When LaSn2BiO6 (No. 148) is calculated with PET-OMAD-S (machine-learned potential), the average volume per atom is 16.1 Å³ per atom.

When HfZrMo2O10 (No. 2) is calculated with r²SCAN+D3(BJ), the average volume per atom is 15.6 Å³ per atom.

We ran PET-OMAD-S (machine-learned potential) on BaLuP2O8 (P-3m1) (+2% biaxial strain in the (0001) plane) and found that its average volume per atom is 15.8 Å³ per atom.

We ran r2SCAN meta-GGA on GdPd3B (No. 221) (remark: doubtful) and found that its average volume per atom is 16.0 Å³ per atom. Measurements on it find a volume of 14.25 Å³/atom (diffraction).

When SrCa5Pt3Li3 (Cm) (at 1 GPa) is calculated with GGA-PBEsol, the average volume per atom is 26.4 Å³ per atom.

When CrV2WN4 (No. 156) (P3m1 order with 14% unlike pairs) is calculated with r2SCAN meta-GGA, the average volume per atom is 8.9 Å³ per atom.

We ran HSE06 hybrid DFT on Sc2TaC2 (No. 15) (-1% biaxial strain in the (001) plane) and found that its average volume per atom is 14.2 Å³ per atom.

We ran HSE06 hybrid DFT on Mn2Fe5Al (No. 139) (remark: doubtful: the cell isn't fully relaxed) and found that its average volume per atom is 12.8 Å³ per atom.

We ran GGA-PBEsol on MgTiN2 (I41/amd) and found that its average volume per atom is 9.6 Å³ per atom.

When Sb2Al3PAs4 (Imm2) is calculated with GGA-PBEsol, the average volume per atom is 26.0 Å³ per atom.

We ran MS2 on ordered Si0.5Ge0.5 (No. 91) and found that its average volume per atom is 21.4 Å³ per atom.

When Y2Al3Si2 (No. 12) is calculated with PET-OMat-S (machine-learned potential), the average volume per atom is 19.2 Å³ per atom. In experiments on it, the volume is 19.11 Å³/atom (293 K, diffraction).